Simulation summary

PBE0 predicts that Se₂Si (#152) ((0001) biaxial strain, ε = +0.5%) has a calculated lowest direct bandgap of 3.256 eV.
DFT-HSE06 gives Al₄In₄N₁₂ScY₃ (#156) a calculated lowest direct bandgap of 2.855 eV.
DFT-r2SCAN gives LaRbS₂ (#166) a calculated lowest direct bandgap of 3.130 eV.
WC gives O₆Pb₂TiZr (#99) (-0.8% [100] uniaxial strain) a calculated lowest direct bandgap of 2.762 eV.
BLYP gives SiO2 (P6322) (at 6 GPa) a calculated lowest direct bandgap of 5.696 eV. Measurements on SiO2 (P42/mnm) at ambient pressure find an optical gap of 8.75 eV (single crystal, 290 K, optical absorption threshold).
HSE06@PBE predicts that YNbO4 (P21) (-3% biaxial strain in the (001) plane, other dimensions held) has a calculated lowest direct bandgap of 4.754 eV. When YNbO4 (C2/c) is measured, the optical gap is 4.4 eV (at an unstated temperature, from Tauc plots of transmittance, on a single crystal).
DFT-PBE predicts that phenacite-type Ge₃N₄ ((0001) biaxial strain, ε = +0.75%) has a calculated lowest direct bandgap of 1.990 eV.
DFT-PBE predicts that CrIn₂O₆ (#162) (+3% strain along [0001], no Poisson relaxation) has a calculated lowest direct bandgap of 0.630 eV.
DFT-PBE predicts that GeSi₅Sn₂ (#35) (remark: doubtful: the gap is so narrow that the bands may be crossed or inverted) has a calculated lowest direct bandgap of 0.234 eV.
DFT-HSE06 predicts that Cu₂GaO₄Sc (#164) has a calculated lowest direct bandgap of 3.653 eV.
DFT-PBE gives cubic CaO₃Ti (#221) a calculated lowest direct bandgap of 2.385 eV. As measured, CaO3Ti (orthorhombic perovskite, Pnma) has a smallest direct gap of 3.5 eV (Gamma-Gamma, approximate).
WC gives In₃N₆Sc₂Y (#156) a calculated lowest direct bandgap of 1.606 eV.
GW (G0W0 from PBE) gives GaInO₃ II (+1.5% [0001] uniaxial strain) a calculated lowest direct bandgap of 3.066 eV. Experimentally, unstrained GaInO3 (β-Ga2O3 type, C2/m) has a band gap of 3.3 eV (approximate).
GFN1-xTB (tight binding) predicts that a two-dimensional (2D) nanosheet of Mo₃S₄Se₂ has a calculated lowest direct bandgap of 1.386 eV.
LAK predicts that Ba₂O₆SnTi (#25) has a calculated lowest direct bandgap of 3.340 eV.
DFT-PBEsol gives Hf₂KLaO₆ (#38) a calculated lowest direct bandgap of 3.729 eV.